HSE06 predicts that BeMg$_2$SeTe$_3$Zn (Amm2) has a calculated smallest direct gap of 2.205 eV, a hole mass (harmonic mean over directions) of 0.377 m_e, a shear modulus (Hill average) of 20.80 GPa, a Young's modulus (Hill average) of 54.42 GPa, a Poisson's ratio (Hill average) of 0.308 and a longitudinal speed of sound in a polycrystal of 4.145 km/s.

Stillinger-Weber (force field) gives Cd$_2$Hg$_2$SeTe$_3$ (R3m) a bulk modulus of 45 GPa.

PBEsol gives Mn5Ni (P-62m) a density of states within about 0.2 eV of the Fermi level of 1.280 states/eV per atom, a shear modulus (Hill average) of 132.2 GPa, a Young's modulus (Hill average) of 346.3 GPa, an elastic constant C11 of 470.6 GPa, an elastic constant C12 of 254.2 GPa and an elastic constant C13 of 178.6 GPa.

r2SCAN+rVV10 gives Mo$_2$Te$_6$Ti (R$\bar{3}$) an energy of formation of -0.35 eV/atom.

rev-vdW-DF2 predicts that Se$_2$Si (Pa$\bar{3}$) has a volume of 19.8 Å³/atom. In experiments on Se2Si (Ibam), the volume is 28.25 Å³/atom (diffraction).

SevenNet-0 (machine-learned potential) gives Mn$_3$Ni$_6$PdPt$_2$ (C2/m) a bulk modulus of 132 GPa.

r2SCAN+D3(BJ)-ATM predicts that Ca$_3$GeO$_8$Sr$_3$ (C2/m) (remark: doubtful) has a hole mass (harmonic mean over directions) of 1.184 m_e.

HSE06 gives GePb$_4$Sn (P3m1) an energy of formation of 0.23 eV/atom.